DFT results

| Formula | Symmetry | Case | expt. | Theory | Remark | Result |
|---|---|---|---|---|---|---|
| CaCdSSe | Pmm2 | - | - | PBE | - | static dielectric constant κ 8.4 |
| TaNbS2F4 | P4/mmm | -1% uniaxial strain along [100] | - | PBEsol | - | mean atomic volume 19.0 Å³/atom |
| IrCo3Si4 | R3 | - | - | MACE-MPA-0 (machine-learned potential) | without LO-TO splitting | highest optical phonon frequency at Γ 414 cm^-1 |
| Ta2MoO8 | Cmmm | - | - | vdW-DF-cx | doubtful | average DOS within approximately ±0.4 eV of the Fermi level 0.061 states/eV per atom |
| CrAl9Sn3Si5 | P-62m | - | - | PBE | - | largest local magnetic moment (spin contribution) 0.000 Bohr magnetons |
| HgTe | F-43m | - | bulk modulus = 42.3 GPa | WC | - | bulk modulus K 42 GPa |
| 2H-GaAs | - | under biaxial strain of +3% in the (0001) plane | - | PBE | - | min. optical phonon freq. at Γ (imag. as negative) 52.43 cm^-1 |
| Li2TaNbO6 | R3 | -1.2% uniaxial strain parallel to [11-20] | - | PBEsol | - | average transverse strain 0.267 % |
| GeSn4C | P3m1 | - | - | r²SCAN | - | density ρ 5.664 g/cm3; average nearest-neighbor distance 2.501 angstrom; lattice parameter a 4.208 angstrom; unit-cell parameter c 10.70 angstrom; d_avg (Sn site to first-shell neighbours) 2.711 angstrom |
| ZrSnS4 | - | two-dimensional structure | - | PBEsol | - | IP 6.50 eV |
| Ag2In2SeTe3 | P1 | - | - | HSEsol | - | calculated band-gap energy 0.78 eV |
| CuNiSn2 | P-3m1 | at the lattice parameters of AgNiSn2 | - | vdW-DF | - | average DOS within approximately ±0.2 eV of the Fermi level 0.510 states/eV per atom; Fermi-surface average of v_F 7.124 10⁵ m/s |
| InAl6Sb7 | R3m | - | - | PBE | - | density ρ 4.308 g/cm3; average nearest-neighbor distance 2.705 angstrom; lattice parameter a 4.447 angstrom; unit-cell parameter c 76.22 angstrom; Al-site bond length averaged over the 4 nearest neighbours 2.710 angstrom |
| BaSrTi2O6 | P4/mmm | under biaxial strain of -1.5% in the (001) plane | - | PET-OMat-S (machine-learned potential) | - | E_strain 6.075 meV/atom; mean biaxial stress (tension positive) -5.261 GPa |
| Zn2SeTe | R3m | +1.5% biaxial strain in the (0001) plane | - | PBEsol+D3(BJ) | - | mean atomic volume 24.7 Å³/atom |
| SrBaZr2O6 | Amm2 | - | - | r²SCAN | - | calculated minimum vertical band gap 4.097 eV |
| ordered Ga0.75Al0.25N | P3m1 | - | Ga0.75Al0.25N (alloy, P63mc): band gap = 3.95 eV (film, 106 nm, 300 K, spectroscopic ellipsometry) | r²SCAN | - | calculated minimum vertical band gap 2.779 eV |
| high quartz (SiO2) | - | +4.5% uniaxial strain parallel to [1-100] | - | Tersoff (force field) | - | E_strain 7.987 meV/atom; tension-positive uniaxial stress 4.166 GPa |
| Hf8O13 | R-3 | +1.6% biaxial strain in the (10-10) plane, other dimensions held | - | PBEsol | - | average electron effective mass 0.47 m_e |
| MnGaAlS4 | - | two-dimensional structure, uniaxial strain of +4.5% in the sheet plane, transverse to the shortest primitive vector | - | PBE | - | total magnetic moment per atom 0.65 μB per atom |
| Sr2PbTiO6 | P4/mmm | - | - | PBEsol | - | formation energy per atom -2.42 eV per atom |
| In2Ga2AlAs5 | Cm | uniaxial ε_[001] = +1.5%, ε_⊥ = 0 | - | HSE06@PBE | - | calculated band-gap energy 0.75 eV |
| ordered Sn0.5Ge0.5 | P63/mmc | - | - | vdW-DF-C09 | without LO-TO splitting | highest optical phonon frequency at Γ 137 cm^-1 |
| HfRe2 | P63/mmc | under biaxial strain of -0.75% in the (0001) plane | - | r²SCAN | - | min. optical phonon freq. at Γ (imag. as negative) 75.24 cm^-1 |